How well do first-principles methods describe BaAu2In2 (Pnma)?

Volume
- calculated, r2SCAN: 26.25 Å³/atom
- measured: 25.51 Å³/atom (293 K, diffraction)